## brookite (TiO2)
MACE-MPA-0 (machine-learned potential) results
volume: 11.1 Å³ per atom
experimental value: volume = 10.72 Å³/atom (diffraction)

## ordered Ge0.25Si0.75 (P2/m)
PBE results
lowest optical phonon at the zone centre (negative if imaginary): 76.29 cm⁻¹

## Ca2TiSnO6 (P4/mmm)
optB88-vdW results
theoretical smallest direct gap: 2.398 eV

## cubic ReO3, initial space group: Pm-3m
PBEsol results
remark: doubtful
density of states within about 0.4 eV of the Fermi level: 0.213 states/eV per atom

## Bi2FeAlO6 (P4/mmm), under 12 GPa
revPBE results
remark: doubtful
magnetic moment: 0.24 μB per atom

## K2GeF6 (P-3m1), cell parameters taken from K2IrF6
HSE03 results
theoretical band gap: 8.20 eV

## Ta2InSnS4 (P-6m2), -1.5% uniaxial strain along [0001]
LDA results
theoretical band gap: 0.00 eV

## HfSnSe4 (Cmmm)
rSCAN results
density of states within about 0.2 eV of the Fermi level: 0.129 states/eV per atom

## ZrWO4 (Pc)
r2SCAN results
density of states within about 0.4 eV of the Fermi level: 0.356 states/eV per atom

## Ta2O5 (Pmmn), ε_biax = +2.25% in the (001) plane
PBEsol results
lowest optical phonon at the zone centre (negative if imaginary): -99.71 cm⁻¹

## Mo5Ag (P2/m), +1% strain applied along the [001] axis
PBE results
density of states within about 0.2 eV of the Fermi level: 0.663 states/eV per atom
energy relative to the unstrained cell: 0.754 meV/atom
uniaxial stress, positive in tension: 1.454 GPa

## InGaScAlO6 (Cm), +1.5% uniaxial strain along [010]
PBEsol results
energy relative to the unstrained cell: 1.784 meV/atom
uniaxial stress, positive in tension: 3.702 GPa